Computed values

trigonal GeSiCSn in P3m1, (0001) biaxial strain, ε = +1.6% / PET-MAD-S 1.6 (machine-learned potential) / strain energy per atom 6.334 meV per atom / mean in-plane stress σ<sub>∥</sub> (positive = tensile) 3.359 GPa
trigonal HgCd<sub>5</sub>S<sub>6</sub> in P3m1 / PBEsol (remark: without LO-TO splitting) / highest-frequency Γ mode without LO–TO splitting 294 1/cm
wurtzite copper(I) chloride / PBE+U / calculated direct band gap 1.724 eV [expt.: CuCl (F-43m): band gap = 3.4 eV]
Cd4Mg3ZnTe8 in I-4m2 / PBE / electron effective mass 0.10 m0
Pt<sub>2</sub>SnS<sub>6</sub>, sheet / r2SCAN / valence band maximum below the vacuum level 6.4 eV
CsScHf2O6 in Amm2 / PBEsol / calculated electronic band gap 3.4 eV
tetragonal Fe<sub>2</sub>TmSb<sub>2</sub> in P4/nmm / PBE / cell volume per atom 20 Å³/atom
monoclinic TiMo<sub>2</sub>S<sub>6</sub> in C2/m / LDA / density of electronic states g(E) within roughly 0.2 eV on either side of the Fermi level 0.354 states/eV per atom
Hf3Se5Te, sheet, +1.6% uniaxial strain along a shortest lattice vector / PBE / average nearest-neighbor distance 2.706 angstrom / distance between the outermost atomic planes 3.390 angstrom / d<sub>min</sub>(Se–first shell) 2.679 angstrom / maximum distance from Se to its first-shell neighbors 2.700 angstrom / resulting in-plane strain in the transverse direction -0.286 %
monoclinic cuprous chromite (CuCrO<sub>2</sub>) in C2/m / LDA / magnetic moment 0.0 μ_B/atom
rhombohedral Ti<sub>2</sub>NiMgO<sub>6</sub> in R3, (0001) biaxial strain, ε = +2% / PBEsol / a 5.120 angstrom / lattice constant c 13.53 angstrom / mass density 4.456 g/cm³ / average nearest-neighbor distance 1.917 angstrom / d<sub>min</sub>(Ti–first shell) 1.880 angstrom / maximum distance from Ti to its first-shell neighbors 2.109 angstrom
ScBi2GaO6 in R-3, -1% biaxial strain in the (0001) plane / PBEsol / cell volume per atom 12 Å³/atom
cubic Y<sub>2</sub>Mg<sub>3</sub>As<sub>4</sub> in P-43m / r2SCAN / electron effective mass 0.43 m0
tetragonal TlInSe<sub>2</sub> in I4/mcm / PET-OMAD-S (machine-learned potential) / cell volume per atom 26 Å³/atom [expt.: volume = 27.90 Å³/atom (diffraction)]
MgCdZnS3 in P3m1 / HSE06@PBE / calculated direct band gap 2.626 eV
hexagonal PbZnPd<sub>4</sub> in P-6m2 / PET-OMat-S (machine-learned potential) (remark: without LO-TO splitting) / highest-frequency Γ mode without LO–TO splitting 196 1/cm
hexagonal MoWS<sub>2</sub>Se<sub>2</sub> in P-6m2, (0001) biaxial strain, ε = +1% / PBE+D3(BJ) / cell volume per atom 19 Å³/atom
tetragonal SnCaGe<sub>2</sub> in P4/mmm / AM05 (remark: doubtful) / average v<sub>F</sub> 6.589 10⁵ m/s
GaAl3O6 in R3, -3% uniaxial strain along [0001], other dimensions held / MACE-MPA-0 (machine-learned potential) / strain energy per atom 10.36 meV per atom / uniaxial tensile stress (negative in compression) -12.34 GPa
trigonal PbSi<sub>3</sub>C<sub>2</sub>Ge<sub>2</sub> in P3m1, lattice fixed to that of SnSi<sub>3</sub>C<sub>2</sub>Ge<sub>2</sub> / GFN1-xTB (tight binding) / density of electronic states g(E) within roughly 0.4 eV on either side of the Fermi level 0.297 states/eV per atom
orthorhombic LiAsWO<sub>6</sub> in Imma / PBEsol / calculated direct band gap 2.626 eV
tetragonal BST50 (BaSrTi<sub>2</sub>O<sub>6</sub>) in P4/mmm / PBE / formation energy per atom -3.1 eV/atom
Ta3Mo3N4 in P4mm, -0.5% uniaxial strain along [110] / SevenNet-0 (machine-learned potential) / wavenumber of the lowest-lying optical phonon at the Brillouin zone centre (negative if imaginary) 33.47 1/cm
niobium diselenide (NbSe<sub>2</sub>), sheet / PBE (remark: without LO-TO splitting) / highest-frequency Γ mode without LO–TO splitting 284 1/cm